Calculations on MnCoPtNi5 (space group Pmmm) with PET-OMat-S (machine-learned potential) yield an incompressibility of 180 GPa. In the lab, FePO4 (Pnma) shows a density of 3.75 g/cm³ (η, crystal structure) and a = 9.814, b = 5.789, c = 4.782 Å (diffraction, on the paper's own axes). With r2SCAN, we obtain for olivine iron phosphate (space group Pnma, no. 62) (remark: not the ground state) a ρ_calc of 3.789 g/cc, a mean nearest-neighbour (NN) spacing of 1.593 Å, an a-axis length of 8.657 Å, a unit-cell parameter b of 6.471 Å, a lattice parameter c of 4.719 Å and a mean distance between the iron site and the 6 closest atoms of 2.044 Å. With RPBE, we obtain for SrCaZr2O6 (space group P4/mmm) a theoretical energy band gap of 3.37 eV. Measurements on unstrained WS2 (P63/mmc) find a volume of 17.68 Å³/atom (diffraction). Calculations on tungsten disulfide (space group P6₃/mmc, no. 194) (ε_[1-100] = +1.5%, uniaxial) with PET-OMat-S+D3(BJ) (machine-learned potential) yield a V/N of 17.8 A^3/atom. With HSE06@PBE, we obtain for ordered Ga₀.₈₇₅Al₀.₁₂₅P (space group P3m1, no. 156) ((0001) biaxial strain, ε = -3%) a theoretical energy band gap of 1.87 eV. As measured, unstrained CoGa (Pm-3m) has a volume of 11.98 Å³/atom (diffraction). Calculations on B2 CoGa (space group Pm-3m) (+3% biaxial strain in the (110) plane) with PBEsol yield a V/N of 12.0 A^3/atom. With MACE-MPA-0 (machine-learned potential), we obtain for Lu₂AsBi (space group R-3m, no. 166) a lowest optical phonon frequency at Γ (imaginary shown as negative) of 84.77 1/cm. Calculations on NbTaO₅ (space group Cmcm, no. 63) with HSE06@PBE yield a theoretical energy band gap of 3.15 eV. Calculations on InNbScC (space group P-6m2, no. 187) with PET-OMat-S (machine-learned potential) yield a GH of 69.32 GPa, a VRH Young's modulus of 171.0 GPa, a C11 of 218.9 GPa, a C12 of 69.51 GPa, a C13 of 44.95 GPa and a C33 of 208.0 GPa. With PBE0@PBE, we obtain for KNaTa2O6 (space group P4/mmm) (+2.4% biaxial strain in the (110) plane) a theoretical energy band gap of 4.47 eV. With LDA, we obtain for GeSiCSn (space group P3m1, no. 156) (ε_[11-20] = -1.6%, uniaxial) a theoretical energy band gap of 0.00 eV. As measured, unstrained CuS (P63/mmc) has a volume of 17.01 Å³/atom (diffraction). Calculations on copper(II) sulfide (space group P4₂/mmc, no. 131) (ε_[110] = +0.5%, uniaxial) with LDA yield a V/N of 17.0 A^3/atom. When unstrained MgO (rocksalt, Fm-3m) is measured, the highest zone-centre phonon is 396 cm⁻¹ (single crystal, 300 K, infrared spectroscopic ellipsometry). Calculations on MgO (space group Fm-3m) (-2.4% biaxial strain in the (111) plane) with PBE (remark: without LO-TO splitting) yield a highest optical phonon frequency at Γ of 412 1/cm. Calculations on SnNiIn₂ (space group P4/mmm, no. 123) with PBE yield a theoretical energy band gap of 0.00 eV. With MACE-MPA-0 (machine-learned potential), we obtain for ordered Hf₀.₂₅Zr₀.₅Ti₀.₂₅N (space group Pmm2, no. 25) ((001) biaxial strain, ε = +1.5%) a V/N of 11.7 A^3/atom. As measured, MnFe2Si (Fm-3m) has a volume of 10.92 Å³/atom (diffraction). With LDA, we obtain for MnFe2Si (space group Fm-3m) a V/N of 10.2 A^3/atom.